Zn₃Mg₃S₂Se₄ in P3m1 was studied in HSE06 hybrid DFT, where its lattice parameter a equals 4.052 Å, its lattice parameter c equals 19.81 Å, its theoretical density equals 3.828 g/cm³, its average distance from each atom to its closest neighbor equals 2.451 Å, its shortest S–X distance (X in the first shell) equals 2.352 Å and its maximum first-shell bond length around sulfur equals 2.459 Å.

Within PET-OMat-S (machine-learned potential), Mo₂VSiN₂ in P4mm is found to have a lowest zone-center optical phonon frequency (negative if imaginary) of -77.68 cm⁻¹.

Within rev-vdW-DF2, α-CF4 in C2/c (at 2 GPa) is found to have a calculated lowest direct band-gap energy E_dir of 9.640 eV.

Within PBEsol+SOC, RuNi2Si2 in I4/mmm is found to have a D(E) averaged from about 0.2 eV below to about 0.2 eV above EF of 0.444 states/eV per atom.

Within r2SCAN+D3(BJ), C₁₀H₅ClO₃ in P1̄ (at 2 GPa) is found to have an atomic volume of 9.6 Å^3/atom. In the lab, C10H5ClO3 (P-1) at ambient pressure shows a volume of 10.99 Å³/atom (100 K, diffraction).

C₉H₅N in P1̄ (at 2 GPa) was studied in HLE16 (remark: doubtful), where its hole conductivity effective mass (directional harmonic mean) equals 3.822 m_e.

rutile MgF2 in P42/mnm (-3% biaxial strain in the (001) plane) was studied in PBEsol+D3, where its calculated lowest direct band-gap energy E_dir equals 7.189 eV. In experiments on unstrained MgF2 (P42/mnm), the band gap is 12.2 eV.

Within B3LYP, C₁₀H₁₀FeN₄O₁₀ in P1̄ is found to have a calculated band gap Eg of 2.74 eV.

Al₃Cu₅Ru₄ in P3m1 was studied in MACE-MPA-0 (machine-learned potential), where its atomic volume equals 13.1 Å^3/atom.

Within DFT (PBEsol), Sn₂ZrHfAs₂ in P4mm is found to have an atomic volume of 21.0 Å^3/atom.

Within mBEEF, wurtzite-derived Mg₂PN₃ is found to have a hole conductivity effective mass (directional harmonic mean) of 1.195 m_e.

HfCrRuAl in F-43m (spins up-up-down-down) was studied in WC, where its maximum local spin moment equals 2.434 μ_B and its energy relative to the ferromagnetically initialized state equals 166.2 meV per Cr atom.

C₂As₂F₁₂N₂Te₄ in P2₁/c (at 3 GPa) was studied in r2SCAN+D3(BJ), where its maximum first-shell bond length around carbon equals 1.155 Å and its volume change equals -12.05 %.

Within DFT (PBEsol), distrontium stannate in P4₂/ncm (+0.5% uniaxial strain along [001]) is found to have an atomic volume of 14.9 Å^3/atom.

Fe8Zn in I4/mmm was studied in vdW-DF2, where its D(E) averaged from about 0.2 eV below to about 0.2 eV above EF equals 1.053 states/eV per atom, its DOS spin polarization near EF equals -3.72 % and its maximum local spin moment equals 2.220 μ_B.

SiSb₄Te₇ in P3̄m1 (-2.4% biaxial strain in the (0001) plane) was studied in r2SCAN+rVV10, where its strain energy Es equals 9.773 meV atom⁻¹ and its avg. in-plane stress (+ = tension) equals -2.124 GPa.

Within PBEsol+DMFT, Ta₂VScO₈ in P2 (+1.5% biaxial strain in the (001) plane) is found to have a calculated band gap Eg of 1.13 eV.

ZrHf₅Sc₂N₈ in I4/mmm (at 4 GPa) was studied in vdW-DF3-opt2, where its D(E) averaged from about 0.4 eV below to about 0.4 eV above EF equals 0.284 states/eV per atom.

Within DFT (PBEsol), Al₄Co₅Ge in P4/mmm is found to have a bulk modulus B of 192 GPa.

Within r2SCAN meta-GGA, Ga6NPAs4 in Pm is found to have a theoretical density of 5.239 g/cm³, an average distance from each atom to its closest neighbor of 2.271 Å, a lattice parameter a of 5.379 Å, a lattice parameter b of 3.857 Å, a lattice parameter c of 11.66 Å and a β (conventional cell) of 90.04 °.

HgCdCu₄Br₈ in Amm2 was studied in r2SCAN meta-GGA, where its heat of formation equals -0.63 eV/atom.

Within HSE06 hybrid DFT, Co2AlGa2 in P-3m1 (on the lattice of Co2AlSi2) is found to have a D(E) averaged from about 0.2 eV below to about 0.2 eV above EF of 0.499 states/eV per atom, an isotropic shear modulus μ (Hill approximation) of 96.11 GPa, a Hill-averaged Young's modulus of 255.4 GPa, a single-crystal elastic constant C11 of 368.6 GPa, a single-crystal elastic constant C12 of 185.5 GPa and a single-crystal elastic constant C13 of 140.3 GPa.

Within DFT-LDA, MoTaSnS₆ in P3m1 is found to have a D(E) averaged from about 0.2 eV below to about 0.2 eV above EF of 0.344 states/eV per atom.

NbRbI₅Cl in P1 was studied in M05-2X, where its calculated lowest direct band-gap energy E_dir equals 3.824 eV.